Q: What does GGA-PBEsol give for La<sub>2</sub>Sc<sub>2</sub>InGa<sub>2</sub>N<sub>7</sub> (space group Imm2) (lattice fixed to that of Y<sub>2</sub>Sc<sub>2</sub>InGa<sub>2</sub>N<sub>7</sub>) (remark: doubtful: the gap is so narrow that the bands may be inverted)?
A: The reciprocal of the direction-averaged inverse hole effective mass is 0.583 m_0.

Task: estimate the LAK result for Rb<sub>2</sub>Sn<sub>2</sub>O<sub>5</sub> (space group P4/mmm) (+2.4% uniaxial deformation along [100]).
Answer: mean density of states in a window of roughly ±0.2 eV centred on E<sub>F</sub> 0.048 states/eV per atom

Q: What does GGA-PBE give for Ga<sub>3</sub>LuO<sub>6</sub> (space group Cm)?
A: The formation enthalpy is -2.24 eV/atom.

Task: estimate the GGA-PBE result for Pt<sub>3</sub>Ni<sub>4</sub> (space group Cm) (ferromagnetic (010) planes stacked antiferromagnetically).
Answer: atomic volume 13.0 Å³ per atom

Task: estimate the rev-vdW-DF2 result for WSeTe (space group P-6m2) (biaxially strained by -0.75% in the (0001) plane).
Answer: theoretical min. direct gap 0.595 eV

Task: estimate the PBE0@PBE result for BeZnO<sub>2</sub> (space group P3m1) (ε<sub>biax</sub> = +1.5% in the (0001) plane, all other strains zero).
Answer: theoretical energy gap 4.68 eV

Task: estimate the GGA-PBEsol result for NbAs (space group I4<sub>1</sub>md).
Answer: lattice parameter along the a axis 3.438 Å, length of lattice vector c 11.59 Å, theoretical density 8.133 g/cm^3, average nearest-neighbor distance ⟨d<sub>NN</sub>⟩ 2.602 Å, shortest Nb nearest-neighbour distance 2.602 Å and distance from Nb to its farthest first-shell neighbor 2.608 Å
In experiments on it, a = 3.454, c = 11.684 Å (tetragonal, powder, 300 K, synchrotron XRD) and the density is 7.93 g/cm³ (tetragonal).

Task: estimate the GGA-PBEsol result for Lu2O3 (space group R-3c).
Answer: theoretical min. direct gap 3.917 eV
Experimentally, Lu2O3 (Ia-3) has a band gap of 5.5 eV (optical edge).

Q: What does GGA-PBE give for TiMnSn (space group P321)?
A: The maximum local spin moment is 2.770 Bohr magnetons.

Task: estimate the GGA-PBEsol result for Cu<sub>2</sub>SSe (space group P3m1).
Answer: mean density of states in a window of roughly ±0.4 eV centred on E<sub>F</sub> 0.317 states/eV per atom

Q: What does HSE06@PBE give for MgI<sub>2</sub>O<sub>6</sub> (space group P3) (biaxially strained by +1.6% in the (0001) plane)?
A: The theoretical min. direct gap is 4.925 eV.

Q: What does GGA-PBE give for TmNi2B2C (space group I4/mmm)?
A: The formation enthalpy is -0.48 eV/atom.

Q: What does GGA-PBEsol give for Sr2HfSnO6 (space group Fm-3m) (at 3 GPa)?
A: The atomic volume is 13.3 Å³ per atom.

Task: estimate the SCAN result for an ultrathin sheet of ScGe<sub>2</sub>SbS<sub>5</sub> (isotropic in-plane strain of +1%).
Answer: reciprocal of the direction-averaged inverse hole effective mass 0.652 m_0

Q: What does PBE+U give for La3Co5GeO14 (space group P1)?
A: The net magnetic moment μ is 0.17 μB/atom.

Task: estimate the HSEsol result for W3VSe8 (space group P3m1).
Answer: net magnetic moment μ 0.08 μB/atom

Q: What does GGA-PBE give for Ho<sub>2</sub>Mn<sub>3</sub>Os (space group Ama2)?
A: The atomic volume is 17.1 Å³ per atom.

Q: What does rev-vdW-DF2 give for SnGeO2 (space group Cmc21) (at 4.5 GPa)?
A: The atomic volume is 14.8 Å³ per atom.

Task: estimate the GGA-PBEsol result for MgAgAs-type HoAuSn (biaxially strained by +1% in the (001) plane).
Answer: mean density of states in a window of roughly ±0.2 eV centred on E<sub>F</sub> 1.954 states/eV per atom, ⟨v<sub>F</sub>⟩ 0.974 10⁵ m/s, degree of spin polarisation around E<sub>F</sub> -85.73 %, maximum local spin moment 3.573 Bohr magnetons, total energy per atom referenced to zero strain 0.487 meV/atom and mean in-plane normal stress in the tension-positive convention 1.219 GPa

Q: What does rSCAN give for SiGe<sub>2</sub>P<sub>4</sub> (space group P2<sub>1</sub>/m)?
A: The theoretical energy gap is 0.00 eV.

Task: estimate the GGA-PBEsol result for In<sub>5</sub>GaSb<sub>6</sub> (space group Pm) (+1.2% uniaxial deformation along [010]) (remark: doubtful).
Answer: total energy per atom referenced to zero strain 0.783 meV/atom

Task: estimate the GGA-PBEsol result for CoPd<sub>3</sub>Ni<sub>2</sub>Si<sub>3</sub> (space group I-4m2) (at 12 GPa).
Answer: theoretical energy gap 0.00 eV

Q: What does DFT-LDA give for WTaTe<sub>4</sub> (space group P-6m2) (remark: doubtful: it includes the strain energy of another functional's geometry)?
A: The formation enthalpy is -0.16 eV/atom.

Q: What does GGA-PBEsol give for AuZn<sub>3</sub> (space group Pm-3m)?
A: The atomic volume is 14.6 Å³ per atom.
As measured, AuZn3 (Pm-3n) has a volume of 15.43 Å³/atom (diffraction).

Q: What does PBE+D3(BJ) give for AlBAs<sub>2</sub> (space group P-3m1)?
A: The mean density of states in a window of roughly ±0.2 eV centred on E<sub>F</sub> is 0.343 states/eV per atom.

Task: estimate the GGA-PBEsol result for ZrTaC2 (space group R-3m) (+4.5% shear strain between [1-100] and [0001]).
Answer: theoretical energy gap 0.00 eV

Task: estimate the GGA-PBE result for HfCo2Si2 (space group I4/mmm).
Answer: theoretical density 8.772 g/cm^3, average nearest-neighbor distance ⟨d<sub>NN</sub>⟩ 2.366 Å, lattice parameter along the a axis 3.727 Å, length of lattice vector c 9.607 Å and ⟨d⟩ from the Co site to its 4 NNs 2.237 Å

Task: estimate the GGA-PBE result for Sc<sub>2</sub>YN<sub>3</sub> (space group I4/mmm).
Answer: C<sub>44</sub> 142.2 GPa

Q: What does r²SCAN give for NiMn (space group P4/mmm)?
A: The net magnetic moment μ is 0.00 μB/atom.

Task: estimate the PET-OMAD-S (machine-learned potential) result for HgZnSSe (space group R3m).
Answer: formation enthalpy -0.43 eV/atom

Q: What does HSE06@PBE give for InGa<sub>3</sub>Al<sub>2</sub>N<sub>6</sub> (space group Cm) (+2% strain along [010], no Poisson relaxation)?
A: The theoretical min. direct gap is 2.962 eV.

Q: What does GGA-PBE give for KLiNb<sub>2</sub>O<sub>6</sub> (space group R32)?
A: The atomic volume is 12.3 Å³ per atom.